tetragonal Zr₄NiCu₃ [P4/mmm, tetragonal] by PET-OMat-S (machine-learned potential) → lowest ω_opt(Γ) (< 0 if imaginary) 48.31 cm-1
Sc3AgAl2 [P4/mmm], on the lattice of Sc3CuAl2 by GGA-PBEsol (remark: without LO-TO splitting) → highest phonon wavenumber at q = 0 (without LO–TO splitting) 314 cm-1
rhombohedral Mo₂Cr₃Fe [R3̄m, rhombohedral], under 4 GPa pressure by HSE → mean atomic volume 12.2 A^3/atom
Rb3InH6 [Fm-3m] by PET-OMat-S (machine-learned potential) (remark: without LO-TO splitting) → highest phonon wavenumber at q = 0 (without LO–TO splitting) 1415 cm-1
trigonal Mg₅ZnTe₆ [P3̄1m, trigonal], under uniaxial strain of -1% in the [0001] direction by HSE → cell length a 7.264 angstrom, cell parameter along the c axis 6.721 angstrom, crystallographic density D_x 5.150 g/cc, mean distance to the closest neighbouring atom 2.932 angstrom, smallest first-neighbour distance of zinc 2.916 angstrom, d_max from Zn to its first coordination shell 2.916 angstrom
tetragonal W₃Mo [P4/mmm, tetragonal] by TM → mean atomic volume 15.8 A^3/atom
PbZrO3 [P21/m], at 8 GPa by r²SCAN → total (electronic + ionic) dielectric constant 25.7 [lab value: PbZrO3 (Pbam) at ambient pressure: static permittivity 200]
tetragonal ErVO₄ [I4₁/a, tetragonal] by GGA-PBEsol → crystallographic density D_x 6.822 g/cc, mean distance to the closest neighbouring atom 1.825 angstrom, cell length a 4.992 angstrom, cell parameter along the c axis 11.02 angstrom, average Er-site bond length (8 nearest neighbors) 2.334 angstrom [lab value: a = 5.003, c = 11.143 Å (scheelite, high-pressure form)]
orthorhombic MoP₂ [Cmc2₁, orthorhombic], (100) in-plane biaxial strain of -1% by HSE → DOS within ~0.2 eV of E_F 0.127 states/eV per atom, energy relative to the unstrained structure 4.090 meV per atom, mean in-plane stress σ_∥ (positive = tensile) -4.581 GPa
In4SiGeS2Te4 [Amm2] by OFR2 → DOS within ~0.4 eV of E_F 0.392 states/eV per atom
TiV2 [Cmmm] by r²SCAN → mean atomic volume 14.6 A^3/atom
tetragonal Ga₄Al₂P₃As₃ [P4̄m2, tetragonal] by GGA-PBEsol → mean atomic volume 21.5 A^3/atom
trigonal SnMo₄S₃Se₇ [P3m1, trigonal] by LDA → mean atomic volume 19.6 A^3/atom
orthorhombic AuSn [Pnma, orthorhombic] by HSE → theoretical band gap 0.00 eV [lab value: AuSn (B8_1, P63/mmc): band gap 0 eV (a metal, no gap)]
hexagonal delafossite YCuO₂ by HSE → theoretical band gap 4.01 eV [lab value: YCuO2 (phase not stated): optical gap 3.5 eV]
3R-MoS2 [R3m], -2.4% biaxial strain in the (0001) plane by r2SCAN+D3(BJ) → mean atomic volume 17.2 A^3/atom [lab value: unstrained MoS2 (R3m): volume 17.68 Å³/atom (diffraction)]